First-principles data

SCAN predicts that Sc2InN3 (scandium indium nitride) in I4/mmm, no. 139 has a calculated band gap of 0.97 eV.
HSE03 predicts that SrPbTi2O6 in P4/mmm has a calculated band gap of 3.01 eV. When Pb0.5Sr0.5TiO3 (alloy) is measured, the optical gap is 3.55 eV (film).
HSE06 gives PbZrO3 (lead zirconium oxide) in P4mm, no. 99 a calculated band gap of 3.19 eV.
PBE0 predicts that Pb3HfSn2O9 in Cmmm has a calculated band gap of 4.51 eV.
PBE0@PBE gives ordered W0.5Mo0.5O3 in Pm, no. 6 (+3.6% biaxial strain in the (001) plane) a calculated band gap of 4.17 eV.
HSE06@PBE predicts that ordered Mg0.5Cd0.25Zn0.25O in P4mm, no. 99 has a calculated band gap of 1.77 eV.
PBEsol gives the Li-Ru-Tl compound LiRu2Tl in I4/mmm, no. 139 a calculated band gap of 0.00 eV.
PBEsol gives Nb2O2F3 in C2/c, no. 15 (+3% biaxial strain in the (001) plane) a calculated band gap of 0.00 eV.
vdW-DF-cx gives GaBNSb in P-6m2 (on the lattice of AlBNSb) a calculated band gap of 0.00 eV.
rSCAN gives HfP (hafnium phosphide) in P63/mmc, no. 194 a calculated band gap of 0.00 eV.
revTPSS gives ordered Cd0.5Mg2.5Sb2 in P-42m, no. 111 a calculated band gap of 0.00 eV.
PBE gives GaAl3O6 in R-3 a calculated band gap of 4.66 eV. Measurements on GaAl3O6 (alloy, R-3c) find a band gap of 7.88 eV (film, XPS energy-loss onset).